## Lu3InO6 (R-3)
r2SCAN meta-GGA results
lattice parameter a: 9.367 Å
unit cell dimension c: 10.94 Å
ρ_calc: 8.820 g/cm³
average distance from each atom to its closest neighbor: 2.168 Å
mean nearest-neighbour (NN) distance of oxygen for a coordination number of 4: 2.229 Å

## intermetallic Mg2NiAl3 (P63/mmc), point defect Ca_Mg, 25% Ca doping
r2SCAN meta-GGA results
lattice parameter a: 5.316 Å
unit cell dimension c: 8.301 Å
mean dopant-site bond length (CN = 16): 3.128 Å
lattice volume change on a per-atom basis: 4.890 %

## intermetallic Co9Ag7 (P3m1), point defect Ni_Co (site 8 of 9), 11.1% Ni doping
DFT (PBEsol) results
lattice parameter a: 2.665 Å
unit cell dimension c: 34.62 Å
mean dopant-site bond length (CN = 12): 2.615 Å
lattice volume change on a per-atom basis: -0.001 %

## NaCl-type HoSb
DFT (PBEsol) results
lattice parameter a: 6.127 Å
ρ_calc: 8.278 g/cm³
average distance from each atom to its closest neighbor: 3.064 Å
shortest interatomic contact: 3.064 Å
observed: a = 6.13 Å (rock salt, single crystal, single-crystal X-ray diffraction)